Crystal  Symmetry  System  Functional  Remark  Volume per atom [Å³/atom]  experiment
MgSc2SnO6  R3, rhombohedral  at 12 GPa  rigid-ion Morse (force field)  -  10.9  -
Ca2Mg2PAsI2  P2/m, monoclinic  -  GGA-PBEsol  -  27.1  -
BaAgSn  P4/nmm, tetragonal  -  r2SCAN+SOC  -  31.7  -
SnHfO3  R3m, rhombohedral  -  HSE  -  14.4  -
Ti2TaAl3  Cmmm  -  optB88-vdW  -  16.3  -
MoAl  Fd-3m, cubic  -  HSE  -  14.7  -
AlAs  Pa-3, cubic  -  PET-OMAD-S+D3(BJ) (machine-learned potential)  -  20.3  AlAs (F-43m): volume = 22.67 Å³/atom (diffraction)
Mg2IrCuN2  Pmmm, orthorhombic  -  HSE  -  13.5  -
Ge4P5N3  R3, rhombohedral  -  optB88-vdW  -  15.5  -
Mn2AlGe  I4mm, tetragonal  -  GGA-PBEsol  -  13.2  -
Cs3RbNa2Sb2  P3m1  -  PET-OMAD-S (machine-learned potential)  -  42.7  -
PbO2  C2/m, monoclinic  at 3 GPa  SevenNet-0 (machine-learned potential)  -  14.5  PbO2 (P42/mnm) at ambient pressure: volume = 13.87 Å³/atom (diffraction)
KCuH2  C2/m, monoclinic  +2% uniaxial strain along [001]  GGA-PBEsol  -  15.7  -
CdHg2STe2  C222  -  SOGGA  -  27.3  -
Hf2SnSe6  P-3m1, trigonal  -  rVV10  -  26.3  -
ferroelectric LiNbO3  -  -  rMS-RPBEl  -  11.0  volume = 10.62 Å³/atom (293 K, diffraction)
ordered In0.2Ga0.8P0.2Sb0.8  I-4, tetragonal  -  optB86b-vdW  -  28.3  -
KBiF6  P312, trigonal  -  r²SCAN  doubtful: it relaxed to a cell whose proportions differ from the given one's by over 8%  19.4  KBiF6 (P-4c2): volume = 17.33 Å³/atom (diffraction)
CuPt-ordered GaP0.5As0.5  -  -0.5% biaxial strain in the (0001) plane  GGA-PBEsol  -  21.2  -
hcp Ar  P63/mmc, hexagonal  -  PBEsol+D3(BJ)  -  35.6  -
Lu2S2Te  Immm  -  WC  -  27.2  -
BeCu2SiSe4  I-42m, tetragonal  -  GGA-PBEsol  -  19.3  -
Co8Sn  I4/mmm, tetragonal  -  SOGGA  -  11.2  -
CaRh3SiGe  P-6m2, hexagonal  -  PET-MAD-S 1.6 (machine-learned potential)  -  16.6  -
beta-BaZrP2O8  -  -  GGA-PBEsol  -  15.0  -
CoAgSn4  P4/mmm, tetragonal  -  LAK  -  24.3  -
ordered Cd0.2Hg0.8S  Imm2, orthorhombic  -  r²SCAN  -  25.9  -
fluorite TiO2  Fm-3m  -  LDA+U  -  8.9  TiO2 (P42/mnm): volume = 10.39 Å³/atom (diffraction)
Cs2LiInF6  P-3m1, trigonal  -  GGA-PBEsol  -  18.2  -
CdRh2In  Fm-3m, cubic  -  mBEEF  -  16.2  -
Ti2NP  R3m, rhombohedral  -  GGA-PBEsol  -  11.8  -
SrNiCuAl  R3m, rhombohedral  -  r²SCAN  -  20.3  -